First-principles data

Re2V2TaSc in Imm2, P = 8 GPa by DFT (PBEsol) → average DOS within approximately ±0.2 eV of the Fermi level 0.452 states/eV per atom
CdI2-type hafnium disulfide, biaxially strained by -3% in the (0001) plane by PBE0 → computed bandgap 2.2 eV [experimental value: unstrained HfS2 (1T octahedral layered, P-3m1): band gap = 1.96 eV]
ordered Si0.5Ge0.5 in P3m1 by PET-MAD-S 1.6 (machine-learned potential) → E_form 0.0 eV/atom
fluorite calcium fluoride, under uniaxial strain of +1.5% in the [110] direction by rSCAN → V/N 13 Å3/atom [experimental value: unstrained CaF2 (Fm-3m): volume = 13.50 Å³/atom (100 K, diffraction)]
Zr2LaKO6 in P4/mmm by DFT (PBEsol) → E_form -3.3 eV/atom
NbFeSe4 in P2/m, P = 3 GPa by rev-vdW-DF2 → maximum distance from Fe to its first-shell neighbors 2.455 Å, volumetric strain -6.298 %
Ag6AsPS6 in R3, +2.4% uniaxial strain along [0001], other dimensions held by DFT (r2SCAN) → orientationally averaged effective hole mass (harmonic average) 0.599 m0
MnCl2 in C2/m by rev-vdW-DF2 → V/N 22 Å3/atom
CuInO in Aem2 by DFT (PBE) → V/N 18 Å3/atom
ZnCd5S3Se3 in P3m1, under biaxial strain of +1% in the (0001) plane, other dimensions fixed by HSE06@PBE → computed bandgap 1.5 eV
Al3In3P4As2 in Cm, biaxially strained by +1.6% in the (010) plane by DFT (PBEsol) → computed smallest valence-to-conduction band gap at the same k-point 1.077 eV
ordered Hf0.5Zr0.5N in C2/m, biaxially strained by +0.8% in the (010) plane by DFT (PBEsol) → V/N 12 Å3/atom
Bi2CSe in Cm by SevenNet-l3i5 (machine-learned potential) (remark: doubtful: this method may have relaxed the cell to another structure than the given one) → incompressibility 112 GPa
MoSiC2 in P-4m2 by TPSS → average DOS within approximately ±0.2 eV of the Fermi level 0.669 states/eV per atom, Fermi velocity averaged over the Fermi surface 3.907 10⁵ m/s
Ba2SeI2 in Ibam by MACE-MPA-0+D3(BJ) (machine-learned potential) (remark: without LO-TO splitting) → maximum zone-center phonon frequency (no LO-TO splitting) 170 cm⁻¹
PbLi in Fd-3m by DFT (PBEsol) → lowest optical phonon frequency at Γ (imaginary shown as negative) 80.13 cm⁻¹
HgZnS2 in Cm by Stillinger-Weber (force field) → incompressibility 78 GPa
perovskite barium zirconium sulfide, biaxially strained by +1.5% in the (010) plane by PBE0@PBE → computed smallest valence-to-conduction band gap at the same k-point 2.696 eV [experimental value: unstrained BaZrS3 (orthorhombic perovskite, Pnma): band gap = 1.96 eV (single crystal, 80 K, photoluminescence)]
SnSi3C2Ge2 in P3m1 by PET-OMat-S (machine-learned potential) → E_form 0.2 eV/atom
BiNiLu in F-43m, using the LuNiSb cell parameters by DFT (r2SCAN) → computed bandgap 0.2 eV
AlFe2V in Fm-3m, under uniaxial strain of -1.5% in the [001] direction by DFT (PBEsol) → V/N 11 Å3/atom
CSi2O6 in C222 by DFT (PBE) → electron band mass 0.54 m0
ordered Sn0.5Si0.5O2 in Cmmm by DFT (PBE) → unit-cell parameter a 6.326 Å, b-axis lattice constant 6.503 Å, cell length c 2.976 Å, density ρ 5.719 g/cc, mean nearest-neighbour distance 1.853 Å, d_min(Sn–first shell) 2.034 Å
InBPBi in Pmm2 by DFT (PBE) → computed bandgap 0.0 eV